{"formula": "CsKAgNbS4", "sg": "C2/c", "case": "no spin", "xc": "r2SCAN+rVV10", "formation energy [eV/atom]": -1.20}
{"formula": "As2S9", "sg": "I213", "case": "(100) surface", "xc": "r2SCAN+rVV10", "surface energy [J/m2]": 0.15}
{"formula": "Ba2Ac2GeSe2S", "sg": "Pmma", "xc": "r2SCAN+rVV10", "magnetic moment [μB/atom]": 0.00}
{"formula": "ZrHgCd (0 0 1) surface", "sg": "No. 62", "xc": "the study of adsorption in HSE06 (starting from r2SCAN's structures)", "adsorption energy of H by HSE06 [eV]": 0.09, "adsorption energy of OH by HSE06 [eV]": 0.11, "adsorption energy of H less that of OH by HSE06 [eV]": -0.02}
{"formula": "Ti2Pt3AuAl14", "sg": "No. 38", "xc": "r2SCAN", "volume [Å³/atom]": 16.7}
{"formula": "Al3AsP2", "sg": "No. 36", "case": "Mg(Al) defect", "xc": "r2SCAN+rVV10, against HSE06's band edges", "defect's acceptor level, above the valence-band top [eV]": 0.22, "defect's deepest level, from the nearer band edge [eV]": 0.22}
{"formula": "CsTaN2", "sg": "I-42d", "xc": "HSEsol", "theoretical band gap [eV]": 3.23, "experiment": "CsTaN2 (Fd-3m): band gap = 2.2 eV (powder, diffuse reflectance)"}
{"formula": "Na4(BH4)3Br", "sg": "I-42m", "case": "(100) surface", "xc": "band alignment in G0W0 (on r2SCAN's bands)", "ionisation energy by G0W0 at the most stable face [eV]": 9.06, "electron affinity by G0W0 at the most stable face [eV]": -0.25}
{"formula": "ThTc4Ge2", "sg": "No. 58", "xc": "r2SCAN", "formation energy [eV/atom]": -0.41}
{"formula": "Ta4Al4Si2C9", "sg": "No. 164", "xc": "r2SCAN", "magnetic moment [μB/atom]": 0.00}
{"formula": "BaFe6Co6Sn6", "sg": "No. 147", "xc": "r2SCAN", "density [g/cm³]": 7.56, "cohesive energy [eV/atom]": 4.07, "states at Fermi level [per eV per atom]": 0.384}
{"formula": "Rh7In3", "sg": "C2/m", "case": "(11-2) surface", "xc": "PET-MAD", "adsorption energy of whole CH4 by a learned potential, which relaxed the structures [eV]": -0.13}